Simulation summary

Calculations on In$_{3}$Al$_{5}$P$_{6}$As$_{2}$ (R3m) with PET-MAD-S 1.6 (machine-learned potential) yield a G$_{VRH}$ of 37.91 GPa, a polycrystalline Young's modulus (Hill) of 96.55 GPa, a c$_{11}$ of 127.6 GPa, a c$_{12}$ of 46.04 GPa, a c$_{13}$ of 36.84 GPa and a c$_{33}$ of 144.6 GPa.
With r2SCAN+D3(BJ), we obtain for ErSBr (Pmmn) an orientationally averaged effective hole mass (harmonic average) of 0.680 mₑ and a largest single-site spin moment (m$_{max}$) of 2.880 μ_B.
With PBE0, we obtain for Ca2SbBr (R-3m) a calculated E$_{gap}$ of 2.17 eV.
With HSE06 hybrid DFT, we obtain for Hf$_{2}$Sn (I4/mmm) (remark: without LO-TO splitting) a highest Γ-point phonon frequency of 164 cm⁻¹.
Calculations on Cu3Al (R-3m) with r2SCAN meta-GGA yield a calculated E$_{gap}$ of 0.00 eV.
With vdW-DF3-opt1, we obtain for TaTe$_{4}$ (P4/mcc) a lowest zone-centre optic mode frequency (negative when imaginary) of 48.63 cm⁻¹.
With PET-OMat-S (machine-learned potential), we obtain for CsRbH$_{2}$Cl$_{4}$ (I422) an atomic volume of 30.0 Å^3/atom.
Calculations on B3 MgTe (uniaxially strained by -2.4% along [001]) with mBJ yield a calculated minimum vertical band gap of 3.436 eV. Experiment gives unstrained MgTe (F-43m) a band gap of 3.5 eV (quoted in the Experimental column of Table 1).